According to HSE06@PBE, KBiS2 [R-3m] has a calculated electronic band gap of 2.11 eV. In the lab, KBiS2 (R-3m) shows a band gap of 1.55 eV (powder, diffuse reflectance).
At the rev-vdW-DF2 level, a 2D form of BiGeSbTe4 [Cm, monoclinic] (N = 2 layers) shows an energy of cleavage of 0.41 J/m^2.